Calculated properties

compound	symmetry	case	experimental value	method	remark	result
V8MgO20	P-1	-	-	r2SCAN+rVV10	-	bulk elastic modulus 85 GPa
CdZn3O4	P3m1	-	-	r2SCAN, harmonic	-	r2SCAN wavenumber of the lowest Γ-point optical phonon (negative when imaginary) 44 cm^-1; r2SCAN frequency of the highest-lying Γ phonon before the LO-TO correction 579 cm^-1; lowest cell-doubling phonon frequency (r2SCAN, negative if imaginary) 24 cm^-1; r²SCAN minimum phonon frequency (negative if imaginary, otherwise set to 0) 0 cm^-1; ω_max (r2SCAN) 581 cm^-1; avg. phonon freq. (DFT, r2SCAN) 298 cm^-1
WMgSrBaO6	F-43m	-	-	r2SCAN+rVV10	-	volume 13 Å3/atom
Sc2B3C2	Cmmm	-	-	r2SCAN	-	formation energy from the elements -0.7 eV/atom
delafossite FeCuO2	R-3m	-	-	r2SCAN+U with independent particles and r2SCAN+U's gap, at long wavelengths	-	Δn(ω→0) in the IPA 0.143; independent-particle refractive index in the long-wavelength limit 2.60
CdCu2GeTe2S2	C2	-	-	strained cells' stresses (r2SCAN+rVV10)	-	longitudinal elastic constant supplied to AMSET 99 GPa
vaterite-type GdBO3(31-1) surface	C2/c	-	-	r2SCAN	-	E_surf 0.9 J m-2
B1 NdSb	-	-	-	PBEsol	-	phonon-limited resistivity along the most conductive direction at room temperature 21.78 uOhm cm; electrical resistivity anisotropy ratio (max/min) 1.00; Ziman resistivity ρe-ph at T = 77 K 3.81 uOhm cm; phonon-limited TCR at room temperature 0.353 % per K; Drude transport lifetime τtr at room temperature 33.3 fs; Drude plasma frequency ωp from PBEsol 2.60 eV
B2 RhGa	Pm-3m	(210) surface	-	r2SCAN	-	E_surf 1.5 J m-2
ZnHf3O(130) surface	Cmcm	-	-	r2SCAN	-	E_surf 1.7 J m-2
In2Zn3Te6	R3	-	-	HSE06	-	calculated smallest direct gap 1.57 eV
In2GeTe	I-42d	-	-	PBEsol	-	formation energy from the elements -0.1 eV/atom
TiZrAs	I4/mmm	-	-	r2SCAN	-	r2SCAN electron-phonon resistivity at room temperature in the lowest-resistivity direction, including any SOC correction 15.26 uOhm cm
V3Ti	Fm-3m	-	-	Meep, on r2SCAN	-	ER of the wire-grid polarizer (WGP) at 248 nm 26.1 dB; wire-grid transmittance T at λ = 248 nm 60 %
CdAg(110) surface	Pm-3m	-	-	r2SCAN	-	E_surf 0.8 J m-2
monoclinic Li2SnO3	C2/c	temperature: 300	-	Boltzmann equation in PET-MAD, on a structure that the potential relaxed and DFT didn't	-	avg. phonon linewidth/frequency (300 K, BTE, ML potential) 8.20 %
Ti5Sc3N8	R-3m	-	-	r2SCAN, with independent particles	-	193 nm k value of the film 1.88; film n at 193 nm 2.37; thickness for OD 3 at 193 nm 55 nm
Gd2Sn2O7	Fd-3m	-	-	r2SCAN	-	min. optical phonon freq. (Γ point) 62 cm^-1
Zn2Ca4N	I4_1/amd	-	-	r2SCAN, from the Fermi surface	-	mean plasma energy ħω_p 2.60 eV
Cd11Na3(013) surface	Immm	-	-	r2SCAN+rVV10	perhaps lowered by a distortion	E_surf 0.6 J m-2
NiGd2BaO5	Immm	-	-	Boltzmann equation in r2SCAN+U	-	relative contribution of phonon coherences to the lattice thermal conductivity at room temperature (BTE, r2SCAN+U) 14.00 %; mean relative phonon linewidth at room temperature (BTE, r2SCAN+U) 5.30 %
beta-Mg2Si	-	-	thermal conductivity = 7.78 W/(m K) (300 K)	Boltzmann equation in the hybrid HSE06	-	off-diagonal fraction κOD/κL at room temperature from phonon Boltzmann transport at the HSE06 level 1.22 %; HSE06 Boltzmann-transport lattice thermal conductivity anisotropy (highest/lowest direction) at room temperature 1.00; lattice thermal conductivity along the least conductive direction at room temperature (BTE, HSE06) 11.63 W/m-K; average phonon broadening relative to mode frequency at room temperature from the BTE with the HSE06 hybrid functional 1.54 %; orientation-averaged phonon thermal conductivity at room temperature calculated with the HSE06 hybrid functional 11.63 W/m-K
Cr2ThSi2	I4/mmm	-	-	r2SCAN	-	modulus of rigidity (G) 78 GPa; modulus of elasticity in tension 191 GPa
Ca5B3O9F	Cm	-	volume = 12.59 Å³/atom (diffraction)	r2SCAN+rVV10	-	volume 12 Å3/atom
MgBaSi	P4/nmm	-	-	r2SCAN, with independent particles	-	193 nm k value of the film 1.82; film n at 193 nm 0.72
Mn3As2O8	P2_1/c	-	-	r2SCAN+U	-	bulk elastic modulus 80 GPa
Zn4KP3(10-14) surface	R-3m	-	-	r2SCAN+rVV10	-	E_surf 0.5 J m-2
InZn2NaTe4	I-4	-	-	HSE06	-	calculated smallest direct gap 1.50 eV; calculated band gap with SOC 1.22 eV; density 4.88 g/cm^3; E_compound − E_competing phases 42 meV/atom
willemite-type Zn2GeO4	-	gap: own, wavelength: 589, thickness: 500	-	r2SCAN with independent particles and HSE06's gap, at 589 nm	-	refractive index at 589 nm (for photon energies below the direct gap) 1.77; birefringence Δn at 589 nm for a photon energy below the direct gap 0.024
BiLaCaSrO6	P2_1	-	-	HSE06	-	net magnetization 0.0 μB per atom
Mg3MoN4	Pmn21	-	-	Boltzmann equation in r2SCAN	-	relative coherence contribution to the lattice thermal conductivity at room temperature (BTE, r2SCAN) 0.68 %; highest-to-lowest directional ratio of lattice thermal conductivity κl at room temperature obtained by solving the BTE with r2SCAN force constants 1.27; lowest principal lattice thermal conductivity at room temperature from the phonon Boltzmann equation with r2SCAN force constants 34.04 W/m-K; r2SCAN BTE mode-averaged phonon linewidth normalized by frequency at room temperature 0.65 %; average κL (r2SCAN, 300 K) 39.5 W/m-K
ZrHg3Se2Cl6	P2_1/c	-	ZrHg3Se2Cl6 (phase not stated): density = 5.42 g/cm³ (calculated from lattice parameters, X-ray density)	r2SCAN+rVV10	-	density 5.47 g/cm^3; E_compound − E_competing phases -34 meV/atom; atomisation energy per atom 3.07 eV/atom